Computed values

We ran PBEsol+DMFT on tetragonal Ru5Pt4 in No. 139 (uniaxial strain ∥ [110]: +1%) and found that its calculated bandgap energy is 0.0 eV. When Pb2ScNbO6 (alloy, Pm-3m) is measured, the band gap is 3.2 eV (optical absorption edge). When cubic PSN in No. 225 is calculated with vdW-DF-cx, the calculated bandgap energy is 2.6 eV. We ran r²SCAN on tetragonal YInOTe2 in No. 129 and found that its calculated bandgap energy is 0.0 eV. When trigonal Rh7Ni2 in No. 162 is calculated with HISS, the calculated bandgap energy is 0.0 eV. Experimentally, SrTiO3 (Pm-3m) has a band gap of 3.2 eV (cubic perovskite). We ran r²SCAN on cubic strontium titanium oxide and found that its calculated bandgap energy is 2.3 eV. We ran HSE06 on Ni2Al3 in P-3m1 (on the lattice of Rh2Al3) and found that its calculated bandgap energy is 0.0 eV. When Mo3Cd in Pm-3n is calculated with HISS, the calculated bandgap energy is 0.0 eV. When orthorhombic Fe3Ir2PdNi6 in No. 25 (fixed Fe3Co2PdNi6 cell) is calculated with TM, the calculated bandgap energy is 0.0 eV.